{"formula": "TiPtIr₂Si₄", "sg": "Pm, monoclinic", "xc": "PBEsol", "volume per atom [Å^3/atom]": 14.8}
{"formula": "IrWO₅", "sg": "Amm2, orthorhombic", "xc": "rSCAN", "ΔH_f [eV per atom]": -1.52}
{"formula": "InAl₆PAs₆", "sg": "Imm2, orthorhombic", "xc": "WC", "CBM effective mass [m₀]": 0.37}
{"formula": "In₂GaSb₃", "sg": "Imm2, orthorhombic", "xc": "PBEsol", "volume per atom [Å^3/atom]": 32.5}
{"formula": "TaSiC₂", "sg": "P6₃mc, hexagonal", "xc": "PET-OMAD-S (machine-learned potential)", "incompressibility [GPa]": 203}
{"formula": "ordered Ga₀.₇₅Al₀.₂₅P", "sg": "P4̄m2, tetragonal", "case": "at the lattice parameters of Ga₃AlAs₄", "xc": "PBE", "calculated band-gap energy [eV]": 0.90}
{"formula": "SnSi₁₁", "sg": "Cm, monoclinic", "xc": "GFN1-xTB (tight binding)", "incompressibility [GPa]": 83}
{"formula": "LuScSi₂O₇", "sg": "C2, monoclinic", "case": "(001) in-plane biaxial strain of -1.5%", "xc": "MACE-MPA-0 (machine-learned potential)", "volume per atom [Å^3/atom]": 12.1}
{"formula": "CuGaAsCl", "sg": "Cc, monoclinic", "case": "+1.5% strain applied along the [010] axis", "xc": "MACE-MPA-0 (machine-learned potential)", "strain energy per atom [meV per atom]": 0.403, "σ_uniaxial (tensile > 0) [GPa]": 0.338}
{"formula": "BaTiO₃", "sg": "Amm2, orthorhombic", "case": "(010) in-plane biaxial strain of -1.5%", "xc": "PBE", "strain energy per atom [meV per atom]": 5.907, "average in-plane normal stress (+ tensile, − compressive) [GPa]": -4.558}
{"formula": "PdAuPb4", "sg": "I422", "case": "+1.2% biaxial strain in the (001) plane", "xc": "EAM (force field)", "remark": "doubtful: it relaxed to a cell whose proportions differ from the given one's by over 8%", "strain energy per atom [meV per atom]": 1.335, "average in-plane normal stress (+ tensile, − compressive) [GPa]": 0.693}
{"formula": "GaAlInP3", "sg": "P3m1", "xc": "r2SCAN", "CBM effective mass [m₀]": 0.14}
{"formula": "PdFe", "sg": "Pm3̄m, cubic", "case": "at the lattice parameters of CoFe", "xc": "PW91", "calculated band-gap energy [eV]": 0.00}
{"formula": "TiPtAl2", "sg": "Pmc21", "xc": "LDA", "calculated band-gap energy [eV]": 0.00}
{"formula": "CaV₄O₉", "sg": "P4/n, tetragonal", "xc": "r2SCAN", "magnetization M [μ_B/atom]": 0.28}
{"formula": "Fe2Pt3Co3", "sg": "P4mm", "xc": "PET-OMat-S (machine-learned potential)", "c44 [GPa]": 120.9, "Poisson's ratio (Hill)": 0.254, "polycrystalline longitudinal sound velocity [km s⁻¹]": 4.366, "transverse acoustic velocity v_T in polycrystalline form [km s⁻¹]": 2.506, "θ_D from elastic constants [K]": 352.3}
{"formula": "PdTe2", "sg": "P-3m1", "case": "+1% uniaxial strain along [1-100]", "xc": "r2SCAN", "electronic DOS in a window of about ±0.2 eV centered on the Fermi energy [states/eV per atom]": 0.463, "strain energy per atom [meV per atom]": 0.682, "σ_uniaxial (tensile > 0) [GPa]": 0.840}
{"formula": "rock salt NbC", "sg": "Fm3̄m, cubic", "xc": "MACE-MPA-0 (machine-learned potential)", "arithmetic mean of the Voigt and Reuss shear moduli [GPa]": 176.4, "modulus of elasticity (Hill average) [GPa]": 450.1, "c11 [GPa]": 663.5, "c12 [GPa]": 170.2, "c44 [GPa]": 140.6, "experimental value": "shear modulus = 200 GPa (cubic, 293 K), Young's modulus = 580 GPa, C11 = 620 GPa (rock salt, single crystal), C12 = 200 GPa (rock salt, single crystal), C44 = 150 GPa (rock salt, single crystal)"}
{"formula": "BaCdAsF", "sg": "P4/nmm", "xc": "PBEsol", "lowest optical phonon frequency at Γ (imaginary shown as negative) [1/cm]": 58.53}
{"formula": "ordered CdS₀.₇₅Se₀.₂₅", "sg": "Pmm2, orthorhombic", "case": "(001)-plane biaxial strain: +1.6%, cell clamped out of plane", "xc": "PBEsol0", "calculated band-gap energy [eV]": 2.12}
{"formula": "Ta₅VN₆", "sg": "P6̄2m, hexagonal", "xc": "SevenNet-l3i5 (machine-learned potential)", "lowest optical phonon frequency at Γ (imaginary shown as negative) [1/cm]": 108.9}
{"formula": "W₂Ti₂Si₃Ge", "sg": "Pmm2, orthorhombic", "xc": "MS2", "ΔH_f [eV per atom]": -0.20}
{"formula": "Mg₂CrMoO₈", "sg": "Amm2, orthorhombic", "case": "-1.5% strain applied along the [100] axis", "xc": "PET-OMat-S (machine-learned potential)", "volume per atom [Å^3/atom]": 13.0}
{"formula": "Ni₂PCl", "sg": "P4̄m2, tetragonal", "case": "(110) in-plane biaxial strain of -0.8%", "xc": "AM05", "calculated band-gap energy [eV]": 0.00}
{"formula": "CaF₂", "sg": "Fm3̄m, cubic", "case": "+1.5% [110] uniaxial strain, lateral dimensions fixed", "xc": "r2SCAN", "lowest optical phonon frequency at Γ (imaginary shown as negative) [1/cm]": 254.0}
{"formula": "Ge", "xc": "GFN1-xTB (tight binding)", "volume per atom [Å^3/atom]": 24.4, "experimental value": "volume = 22.63 Å³/atom (diffraction)"}
{"formula": "ordered Si₀.₂₅Ge₀.₇₅", "sg": "P4̄m2, tetragonal", "xc": "GFN1-xTB (tight binding)", "lowest optical phonon frequency at Γ (imaginary shown as negative) [1/cm]": 71.25}
{"formula": "MgCdTe2", "sg": "P-4m2", "xc": "SevenNet-l3i5 (machine-learned potential)", "volume per atom [Å^3/atom]": 35.4}
{"formula": "ordered GaTe₀.₅Se₀.₅", "sg": "R3m, rhombohedral", "case": "1 GPa", "xc": "PBE+D3(BJ)", "remark": "without LO-TO splitting", "highest-frequency Γ mode without LO–TO splitting [1/cm]": 293}
{"formula": "Pb₄AlGa₃Si₄H₄", "sg": "P3m1, trigonal", "xc": "PBE", "electronic DOS in a window of about ±0.4 eV centered on the Fermi energy [states/eV per atom]": 0.173}
{"formula": "GeBiGaSe₄", "sg": "I4̄m2, tetragonal", "case": "1 GPa", "xc": "PBE", "length of lattice vector a [Å]": 5.684, "c-axis lattice parameter [Å]": 10.81, "ρ [g/cm3]": 6.344, "nearest-neighbor distance averaged over all atoms [Å]": 2.726, "d_min(Ga–first shell) [Å]": 2.569, "longest Ga bond length in the first coordination shell [Å]": 2.847}
{"formula": "YAl₃N₄", "sg": "P3m1, trigonal", "case": "at the lattice parameters of InAl₃N₄", "xc": "GLLB-SC", "calculated band-gap energy [eV]": 4.09}